{"formula": "Ti3VMo4Pd4", "sg": "I4mm", "xc": "PBEsol", "bulk modulus [GPa]": 207}
{"formula": "Ta2Pd4Au3", "sg": "C2/m", "xc": "PBEsol", "bulk modulus [GPa]": 223}
{"formula": "cubic perovskite BTO", "xc": "PBEsol", "volume [Å³/atom]": 12.5, "measured": "volume = 12.89 Å³/atom (diffraction)"}
{"formula": "BeZn8Te9", "sg": "R3m", "case": "far pair", "xc": "r²SCAN", "interaction energy of the pair (negative for attraction) [eV]": -0.050}
{"formula": "Ta4Pt2CoNiCu4Al4", "sg": "I-42m", "xc": "PBEsol", "calculated band gap [eV]": 0.00}
{"formula": "HfTa3V8", "sg": "P3m1", "case": "neutral vanadium-on-Ta antisite (next to 1 Hf, 3 Ta and 12 V), 36-atom cell, from the pure elements", "xc": "r²SCAN", "formation energy [eV]": 0.79}
{"formula": "La4CuZn(110) slab", "sg": "P4/mmm", "case": "7.9 Å film", "xc": "r²SCAN", "density of states within about 0.2 eV of the Fermi level [states/eV per atom]": 1.008}
{"formula": "ordered PtS1.25Te0.75", "sg": "Pm", "xc": "r2SCAN+D3(BJ)", "formation energy [eV/atom]": -0.44}
{"formula": "CoPtZn2", "sg": "Fm-3m", "case": "(110) surface, 4.2 Å film", "xc": "PBEsol", "work function [eV]": 4.59}
{"formula": "ZrTi2V3C6", "sg": "C2/m", "case": "Mn dopant on a Ti site, 1 in 4", "xc": "r2SCAN+rVV10", "density of states within about 0.4 eV of the Fermi level [states/eV per atom]": 0.405, "spin polarisation near the Fermi level [%]": -6.56, "net spin moment of the cell [μB]": 0.680, "largest spin moment on one atom [μB]": 2.515}
{"formula": "HfAu4Ga(100) slab", "sg": "Cmmm", "case": "9.8 Å film", "xc": "SevenNet-l3i5 (machine-learned potential)", "surface energy [J/m2]": 0.60}
{"formula": "Cs2Cd2SPo2", "sg": "C2/m", "xc": "PBEsol", "volume [Å³/atom]": 38.0}
{"formula": "FrLiPo", "sg": "P4/nmm", "case": "Pt substituting for Li, 1 in 8", "xc": "HSE06", "lattice constant a [Å]": 5.207, "lattice constant c [Å]": 8.564, "mean distance from the doped site to its 4 nearest neighbours [Å]": 2.900, "change in volume per atom [%]": -0.954}
{"formula": "MgTa2N4", "sg": "Cmcm", "case": "neutral H interstitial, 42-atom cell", "xc": "PBEsol", "calculated gap between filled and empty levels [eV]": 0.000}
{"formula": "Sr2In3Bi2(100) slab", "sg": "C2/m", "case": "11.2 Å film", "xc": "PBEsol", "work function [eV]": 3.66}
{"formula": "SrO2", "case": "(100) film, about 10 Å thick, with Se for the outermost O", "xc": "r²SCAN", "remark": "doubtful: the cell isn't fully relaxed", "ionization energy [eV]": 5.30}
{"formula": "cesium nickel trifluoride", "sg": "R3m", "case": "neutral Cs-site vacancy (site 1 of 2), 30-atom cell", "xc": "r²SCAN", "remark": "doubtful: the cell, or its vacuum, may be too small for this result", "mean outward shift of the defect site's first shell of neighbours [Å]": 0.020}
{"formula": "Li2Nb2Se3S", "sg": "P3m1", "xc": "r²SCAN", "formation energy [eV/atom]": -1.31}
{"formula": "scandium sesquisulfide", "sg": "P-3m1", "case": "sheet, 3 layers", "xc": "r2SCAN+D3(BJ)", "mean electron effective mass [m_e]": 0.81}
{"formula": "RbLiSe", "sg": "P4/nmm", "xc": "vdW-DF-C09", "calculated band gap [eV]": 2.49}
{"formula": "Ti4Ni5Ag3Al4", "sg": "P-43m", "xc": "EAM (force field)", "highest zone-centre vibration of the computed cell [cm⁻¹]": 274.9, "energy of mixing from TiAg2Al and TiNi2Al in the Fm-3m structure [meV/atom]": 52.66}
{"formula": "antimony triselenide", "case": "sheet", "xc": "HISS", "ionization energy [eV]": 5.62}
{"formula": "TaRuCu2", "sg": "I4/mmm", "case": "Co dopant on a Ru site, 1 in 9", "xc": "r2SCAN+rVV10", "density of states within about 0.4 eV of the Fermi level [states/eV per atom]": 0.363}
{"formula": "SrRuAlO6", "sg": "P312", "case": "neutral Sr self-interstitial, 27-atom cell, from the pure elements", "xc": "PBEsol", "formation energy [eV]": -4.63}
{"formula": "wolframite-type magnesium tungsten oxide", "case": "Mn dopant on a Mg site, 1 in 4", "xc": "HSE06", "remark": "doubtful: differences from other cells or methods may come from unequal k-meshes, smearings or other settings", "largest spin moment on one atom [μB]": 4.357}
{"formula": "Fe4Co4PtNi", "sg": "Amm2", "xc": "PBEsol", "net magnetic moment [μB/atom]": 1.75}
{"formula": "FeCo4Ni(11-20) slab", "sg": "P3m1", "case": "3.7 Å film", "xc": "HSE12", "remark": "doubtful: the cells may differ in a second way, such as a distortion that only some of them made, so their differences needn't come from the stated change", "net magnetic moment [μB/atom]": 2.02}
{"formula": "TiRhCoZn(110) slab", "sg": "F-43m", "case": "6.2 Å film", "xc": "r²SCAN", "calculated band gap [eV]": 0.00}
{"formula": "Pd4Ni5", "sg": "I4/mmm", "case": "neutral Ni-site vacancy (next to 8 Ni and 4 Pd), 27-atom cell", "xc": "r²SCAN", "density of states within about 0.4 eV of the Fermi level [states/eV per atom]": 1.060, "spin polarisation near the Fermi level [%]": -74.76, "largest spin moment on one atom [μB]": 0.948}
{"formula": "Mg4Zn3", "sg": "P63/m", "case": "(0001) surface, 4.6 Å film", "xc": "optB88-vdW", "remark": "doubtful: the k-mesh, or the interpolation on it, may be too coarse", "density of states within about 0.2 eV of the Fermi level [states/eV per atom]": 0.325}
{"formula": "Fe4Co6Ni5Pd", "sg": "P1", "xc": "HISS", "calculated band gap [eV]": 0.00}
{"formula": "NbPd14Al", "sg": "P4/mmm", "case": "neutral O interstitial, 32-atom cell", "xc": "r²SCAN", "largest shift of a host atom [Å]": 0.311}